Simulation summary

YAlSi3 (Imma) | DFT (PBEsol) | E_f -0.31 eV atom⁻¹
HgTaS2 (Pmc21) | r2SCAN+rVV10 | lowest principal plasma energy 1.00 eV | solar absorptance of a flat surface 61 % | localized surface plasmon resonance quality factor −ε_1/ε_2 at 633 nm 0.00 | reflectance at 633 nm 29 % | T_vis (daylight, 10 nm thick film) 70 % | reflectivity difference ΔR between polarisations at λ = 633 nm 29 points
Pd2Be (I4/mmm) | DFT (r2SCAN) | line resistivity at 8 nm linewidth and 300 K (square cross-section, r2SCAN) 10.8 μΩ-cm
trirutile Ta2VO6 | DFT (r2SCAN) | computed lowest direct bandgap 0.53 eV
ZnFe6O7 (C2) | r2SCAN+U | E_f -1.45 eV atom⁻¹
Li3GaF6 (C2/m) | PBEsol, of the electrons alone, at long wavelengths | n 1.455 | optical birefringence 0.032
Ac3AlS6 (Cmc21) | DFT (r2SCAN) | volume 28.6 Å³ per atom
HgInAlS4 (I-4) | G0W0 with the Wannier-Mott model (from r2SCAN) | lowest direct exciton energy (G0W0+BSE) 2.89 eV
Ti3O2S4 (C2/m) | DFT (r2SCAN) | total magnetic moment per atom 0.00 μB per atom
Ag2CrO4 (Fddd) | r2SCAN+rVV10 | volume 13.4 Å³ per atom [lab value: Ag2CrO4 (Pnma): volume = 13.99 Å³/atom (diffraction)]
ScAu4 (I4/m), element: Au | PBEsol, harmonic | minimum PBEsol ω_opt at Γ (< 0 if imaginary) 78 cm⁻¹ | highest zone-centre vibrational frequency in PBEsol neglecting LO–TO splitting 221 cm⁻¹ | lowest phonon frequency at cell-doubling q-points (PBEsol, negative if imaginary) 53 cm⁻¹ | largest imaginary phonon frequency from PBEsol (shown as negative, 0 if none) 0 cm⁻¹ | highest phonon frequency calculated with PBEsol 233 cm⁻¹ | centroid of the PBEsol phonon density of states 117 cm⁻¹
Pt6ZnGa (Fm-3m) | phonons alone in r2SCAN, at 300 K | r2SCAN electron mean free path at 300 K 3.4 nm
CsLiZrTe3 (Cmcm) | DFT (r2SCAN) | E_f -1.21 eV atom⁻¹
CuBe (P213) | DFT (r2SCAN) | total magnetic moment per atom 0.00 μB per atom
Zr6CuBi2 (P-62m) | DFT (PBEsol) | volumetric mass density 8.73 g/cm3 | density of states at the Fermi level 0.88 per eV per atom
KAg4GaSe4 (P-42m) | DFT (r2SCAN) | volume 29.8 Å³ per atom
BaRhPdPt3 (P-6m2) | DFT (r2SCAN) | volume 18.9 Å³ per atom
LiMg2In2 (R-3m) | r2SCAN+rVV10 | hyperbolic window width ΔE 0.00 eV | CIELAB chroma C*_ab 1 | CIELAB lightness 92 | a* (CIE 1976 L*a*b*) 0.00 | CIE 1976 colour parameter b* 0.00 | lowest principal plasma energy 6.27 eV
LaPdSi3 (I4mm) | isotropic Eliashberg theory in r2SCAN | isotropic Eliashberg T_c 0.4 K [lab value: superconducting temperature = 2.6 K (BaNiSn3 type)]
MgZr2CN2 (P-3m1) | DFT (r2SCAN) | volumetric mass density 5.67 g/cm3 | decomposition energy ΔE_d (compound minus competing phases) 51 meV atom⁻¹ | cohesive energy 6.41 eV atom⁻¹ | density of states at the Fermi level 0.05 per eV per atom
CoPtO2 (P63/mmc) | DFT (r2SCAN) | volume 10.2 Å³ per atom
Li2InGa2 (R-3m), wavelength: 250, thickness: 10 | DFT (PBE) | CIELAB chroma C*_ab 1 | solar absorptance of a flat surface 26 % | T_vis (daylight, 10 nm thick film) 13 % | hyperbolic window width ΔE 0.00 eV | reflectivity difference ΔR between polarisations at λ = 250 nm 2 points
ZnCrO4 (Cmcm) | r2SCAN+rVV10 | E_f -1.81 eV atom⁻¹
Hf2PS (P-6m2) | DFT (PBEsol) | volumetric mass density 10.10 g/cm3 | density of states at the Fermi level 0.78 per eV per atom
ThTiCl8 (C2) | r2SCAN+rVV10 | E_f -2.16 eV atom⁻¹
ZnGa4P4S (Imm2) | r2SCAN, of the electrons alone, at long wavelengths | n 2.920 | optical birefringence 0.020
Th3P4-type Hf3N4, temperature: 300, bands: hse06, carriers: electrons, doping: 19 | perturbation theory (r2SCAN) | AMSET input high-frequency relative permittivity 10.1
Th2AsPo5 (Amm2) | r2SCAN+rVV10 | total magnetic moment per atom 0.00 μB per atom
GaSnBr3 (R-3) | optB86b-vdW | volume 34.7 Å³ per atom
Sr2PtSiC6 (P-6m2), wavelength: 633, thickness: 10 | DFT (PBEsol) | lowest principal plasma energy 0.92 eV | E_p,mid/E_p,max of the three principal plasma energies 1 | reflectance at 633 nm 64 % | localized surface plasmon resonance quality factor −ε_1/ε_2 at 633 nm 1.08 | CIELAB lightness 79 | a* (CIE 1976 L*a*b*) -4
RbYSe2 (R-3m) | r2SCAN+rVV10 | volume 30.2 Å³ per atom
Li2Tl (Cmcm) | phonons alone in PBEsol, at 300 K | electron mean free path λ (300 K) 8.3 nm